Computed values

PBEsol gives orthorhombic Cu$_{3}$Co$_{2}$ (space group Immm, No. 71) a cell parameter a of 2.487 Å, a unit-cell edge length b of 3.489 Å, a c-axis lattice parameter of 12.60 Å, a ρ of 9.371 g/cm^3, a mean NN distance of 2.437 Å and a min. internuclear distance of 2.411 Å.
PBEsol predicts that the (11$\bar{2}$0) CoPdO$_{2}$ delafossite surface (7.2-Å-thick slab) has a workfunction of 4.68 eV. In the lab, CoPdO2 (R-3m) shows a work function of 7.8 eV (single crystal, (0001) face, scanning tunnelling microscopy).
optB88-vdW predicts that the (11$\bar{2}$0) rhombohedral ordered Ba$_{0.5}$Ca$_{0.5}$F$_{2}$ surface (space group R$\bar{3}$m, No. 166) (6.2-Å-thick slab) has a calculated E$_{g}$^dir of 5.323 eV.
HSE06@PBE gives the (100) tetragonal Mg$_{3}$H$_{2}$Cl$_{4}$ surface (space group I4/mmm, No. 139) (3.6-Å-thick slab) an E$_{vac}$ − E$_{CBM}$ of 2.93 eV.